Pt2GeSi (space group P4/mmm) by DFT-PBE (remark: doubtful) -> cell length c 7.035 Å
Sn2Si3Ge5 (space group I-4m2), (100) biaxial strain, ε = +3% by DFT-PBEsol -> cell length c 29.69 Å, density ρ 4.570 g/cm3, average nearest-neighbor distance 2.503 Å, d_min(Sn–first shell) 2.626 Å, longest Sn bond length in the first coordination shell 2.646 Å, (100) out-of-plane strain -1.959 %
AuAg2Sn3 (space group Fmm2), uniaxially strained by -3% along [100] by DFT-PBEsol (remark: doubtful) -> cell length c 9.657 Å
MgGePBi (space group R3m), uniaxially strained by -1.6% along [1-100] by DFT-PBE (remark: doubtful: the k-mesh, or the interpolation on it, may be too coarse) -> cell length c 27.95 Å, mean transverse normal strain 0.200 %
Li2ClF (space group P4/mmm), uniaxially strained by +1.5% along [100] by DFT-PBE -> cell length c 4.617 Å, density ρ 2.128 g/cm3, average nearest-neighbor distance 2.309 Å, d_min(Li–first shell) 2.309 Å, longest Li bond length in the first coordination shell 2.403 Å, mean transverse normal strain -0.254 %
delafossite PtCoO2, uniaxially strained by -3% along [11-20] by DFT-r2SCAN -> cell length c 17.92 Å, density ρ 11.73 g/cm3, average nearest-neighbor distance 1.915 Å, d_min(Pt–first shell) 2.004 Å, longest Pt bond length in the first coordination shell 2.004 Å, mean transverse normal strain 0.791 % [observed: unstrained PtCoO2 (delafossite 3R, R-3m): c = 17.808 Å (300 K, hexagonal setting, x-ray diffraction)]
Ta2O5 (space group Pmmn) by DFT-PBEsol (remark: doubtful) -> cell length c 3.867 Å
KZnLuH6 (space group P3m1) by DFT-PBEsol (remark: doubtful) -> cell length c 4.131 Å